formula & space group & case & functional & remark & result & experiment \\
\hline
Y-Co-Ga compound YCo4Ga & F-43m, #216 & -3% [001] uniaxial strain & rMS-RPBEl & - & DOS within ~0.2 eV of EF 1.065 states/eV per atom; spin polarization near the Fermi level -47.23 %; largest on-site spin moment 1.449 μ_B; strain energy 1.208 meV per atom; tension-positive uniaxial stress -0.527 GPa & unstrained YCo4Ga (alloy, P6/mmm): ordered moment = 0.9 μB (for Co, 293 K, neutron powder diffraction) \\
Pt2Te & P63/mmc & +1.5% uniaxial strain along [1-100] & BEEF-vdW & - & DOS within ~0.2 eV of EF 0.498 states/eV per atom & - \\
Ca-Ag-Ga compound Ca2Ag3Ga & Cm, #8 & - & optB88-vdW & - & DOS within ~0.2 eV of EF 0.552 states/eV per atom & - \\
Nb-Pd compound Nb5Pd & Cmmm, #65 & - & DFT (LDA) & - & DOS within ~0.2 eV of EF 0.880 states/eV per atom & - \\
hafnium ruthenium boride HfRu3B & Pm-3m, #221 & - & mBEEF & - & DOS within ~0.2 eV of EF 0.381 states/eV per atom & - \\
Ta-Nb-Pd compound TaNbPd2 & P4/mmm, #123 & - & DFT-r2SCAN & - & DOS within ~0.2 eV of EF 0.760 states/eV per atom & - \\
1T-vanadium diselenide & - & +4.5% [1-100]/[11-20] shear strain & r2SCAN+D3(BJ) & - & DOS within ~0.2 eV of EF 0.410 states/eV per atom; ⟨vF⟩ 2.431 10⁵ m/s; spin polarization near the Fermi level 76.02 %; largest on-site spin moment 1.319 μ_B; strain energy 0.967 meV per atom; shear component of the stress tensor 0.852 GPa & - \\
Hf-Zr-Ni compound HfZr3Ni2 & P4mm, #99 & - & r2SCAN+rVV10 & - & DOS within ~0.2 eV of EF 0.812 states/eV per atom & - \\
GeSi8C & R3m, #160 & under an applied pressure of 4 GPa & SG4 & - & DOS within ~0.2 eV of EF 0.103 states/eV per atom & - \\
V-Ir compound V3Ir5 & Amm2, #38 & - & DFT-HSE06 & - & DOS within ~0.2 eV of EF 0.520 states/eV per atom & - \\
Ba2Bi3 & Immm & -2% biaxial strain in the (001) plane & r2SCAN+D3(BJ) & - & DOS within ~0.2 eV of EF 0.384 states/eV per atom; strain energy 8.796 meV per atom; avg. in-plane stress (+ = tension) -1.891 GPa & - \\
CuGe2As3 & Imm2, #44 & - & r2SCAN+SOC & - & DOS within ~0.2 eV of EF 0.090 states/eV per atom & - \\
SrCsSb2As2 & Pm, #6 & - & TM & - & DOS within ~0.2 eV of EF 0.320 states/eV per atom & - \\
Ni-Cu-Sn compound NiCu2Sn4 & C2/m, #12 & +1% [001] uniaxial strain & r2SCAN+rVV10 & - & DOS within ~0.2 eV of EF 0.329 states/eV per atom; strain energy 0.717 meV per atom; tension-positive uniaxial stress 1.097 GPa & - \\
Ta-Au compound TaAu2 & I4/mmm, #139 & keeping the HfAu2 lattice & BEEF-vdW & - & DOS within ~0.2 eV of EF 0.882 states/eV per atom; ⟨vF⟩ 3.405 10⁵ m/s & - \\
Ta-Nb-Zn compound TaNbZn & P4/nmm, #129 & - & DFT-PBEsol & - & DOS within ~0.2 eV of EF 0.945 states/eV per atom; Drude plasma energy ħω_p averaged over directions 4.401 eV; intraband plasma frequency ωp (E ∥ ab) 4.829 eV; c-axis Drude plasma frequency 3.387 eV; (ρλ)_avg over directions 10.62 10⁻¹⁶ Ω m²; product of resistivity and electron mean free path in the ab plane 8.893 10⁻¹⁶ Ω m² & - \\
GeSb2Se2Te2 & R-3m, #166 & +2% (10-10) biaxial strain, out-of-plane dimension fixed & DFT (LDA) & - & DOS within ~0.2 eV of EF 0.111 states/eV per atom; strain energy 8.580 meV per atom; avg. in-plane stress (+ = tension) 2.504 GPa & - \\
V-Au compound VAu7 & Fm-3m, #225 & - & r2SCAN+rVV10 & - & DOS within ~0.2 eV of EF 0.492 states/eV per atom; spin polarization near the Fermi level 27.57 %; largest on-site spin moment 2.816 μ_B & - \\
strontium nickel silicide SrNiSi & P4/nmm, #129 & - & TPSS & - & DOS within ~0.2 eV of EF 0.622 states/eV per atom & - \\
TiPtHg & P4/nmm & on the lattice of TiPtAu & DFT-HSE06 & - & DOS within ~0.2 eV of EF 0.483 states/eV per atom & - \\
Al2Zn4Ba2SiGe & Amm2, #38 & -0.75% [001] uniaxial strain & DFT-r2SCAN & - & DOS within ~0.2 eV of EF 0.358 states/eV per atom; strain energy 0.193 meV per atom; tension-positive uniaxial stress -0.508 GPa & - \\
TiTa2Al4 & I4/mmm & - & MS-B86bl & doubtful: the average over energy may be far from the value at the Fermi level itself, and can even change the other way & DOS within ~0.2 eV of EF 0.396 states/eV per atom & - \\
Y3PS2 & P-3m1, #164 & - & MS2 & - & DOS within ~0.2 eV of EF 0.354 states/eV per atom & - \\
Al-Zr-Ti compound AlZr2Ti & P4/mmm, #123 & keeping the MgZr2Ti lattice & DFT-r2SCAN & - & DOS within ~0.2 eV of EF 1.091 states/eV per atom; ⟨vF⟩ 2.643 10⁵ m/s; Drude plasma energy ħω_p averaged over directions 3.971 eV; intraband plasma frequency ωp (E ∥ ab) 4.061 eV; c-axis Drude plasma frequency 3.785 eV; (ρλ)_avg over directions 13.44 10⁻¹⁶ Ω m² & - \\
TiTaNbMo3 & Cmm2 & - & DFT-HSE06 & - & DOS within ~0.2 eV of EF 0.743 states/eV per atom & - \\
hcp silver & P6_3/mmc, #194 & biaxially strained by +2% in the (11-20) plane & TPSS & - & DOS within ~0.2 eV of EF 0.281 states/eV per atom; ⟨vF⟩ 13.66 10⁵ m/s & - \\
gold phosphide Au3P2 & P-4m2, #115 & - & DFT-HSE06 & - & DOS within ~0.2 eV of EF 0.328 states/eV per atom & - \\
Ru-Ir-Ni-Al compound RuIrNi2Al4 & Pmm2, #25 & - & DFT (LDA) & - & DOS within ~0.2 eV of EF 0.423 states/eV per atom & - \\
aluminum nitride Al5N4 & R-3m, #166 & - & rVV10 & - & DOS within ~0.2 eV of EF 0.043 states/eV per atom & - \\
Mg-Nb-Ni compound MgNb2Ni3 & P4/mmm, #123 & keeping the MgNb2Ir3 lattice & WC & - & DOS within ~0.2 eV of EF 1.111 states/eV per atom & - \\
Co-Ru compound CoRu3 & C2/m, #12 & - & HSE12s & - & DOS within ~0.2 eV of EF 0.773 states/eV per atom; ⟨vF⟩ 5.349 10⁵ m/s & - \\
tantalum aluminum boride TaAlB4 & P6/mmm, #191 & - & DFT-r2SCAN & - & DOS within ~0.2 eV of EF 0.120 states/eV per atom & - \\